First-principles data

Formula; Space group; Case; Method; Remark; Result; observed
VTe; Cmcm; -; hybrid DFT (HSE06); -; largest spin moment on one atom 2.394 μB; -
kalsilite (KAlSiO4); P6_3, no. 173; -1% biaxial strain in the (11-20) plane; DFT (PBEsol); -; volume 14.3 Å³/atom; unstrained KAlSiO4 (P63): volume = 14.35 Å³/atom (diffraction)
Gd3Cu11B4; P6/mmm; -; PBE+U; -; "lattice constant a 5.223 Å; lattice constant c 10.23 Å"; -
AlIn2GaN4; Cm, no. 8; +2.25% shear strain between [010] and [100]; DFT (PBE); -; calculated smallest direct gap 0.692 eV; -
ReWS2Se2; -; 2D sheet, on the lattice of NbWS2Se2; DFT (PBE); -; calculated band gap 0.00 eV; -
Sn2GeSiO8; P2/m, no. 10; -3% biaxial strain in the (001) plane; r2SCAN+D3(BJ); -; volume 9.9 Å³/atom; -
MnPtPd2Fe4; Pmmm, no. 47; -; MACE-MPA-0 (machine-learned potential); -; volume 13.7 Å³/atom; -
hcp Mg; P63/mmc; at 4 GPa; DFT (PBE); -; lowest optical phonon at the zone centre (negative if imaginary) 163.4 cm⁻¹; -
SnTiS2Se2; P2/m, no. 10; on the lattice of SnHfS2Se2; PBE+D3(BJ); without LO-TO splitting; top optical phonon 314 cm-1; -
V3Ti3Al2C4; P3m1; +0.75% shear strain between [0001] and [1-100]; MACE-MPA-0 (machine-learned potential); -; "energy relative to the unstrained cell 0.265 meV/atom; shear stress 0.955 GPa"; -
InAl2As3; P3m1, no. 156; -; WC; -; calculated band gap 0.55 eV; -
InBN2; P-4m2, no. 115; -; GW (G₀W₀@PBEsol); -; calculated smallest direct gap 1.384 eV; -
TiW; Cmmm; -; DFT (PBEsol); -; longest distance from W to its first shell of neighbours 2.746 Å; -
PtSi; P2_13, no. 198; on the lattice of NiSi; DFT (PBE); doubtful; density of states within about 0.2 eV of the Fermi level 0.222 states/eV per atom; -
BiTiO3; R3m, no. 160; -; PET-OMat-S (machine-learned potential); -; volume 13.0 Å³/atom; -
In2Ga2Se3Te; P3m1, no. 156; +3.6% shear strain between [11-20] and [0001]; r2SCAN+D4; -; calculated smallest direct gap 0.220 eV; -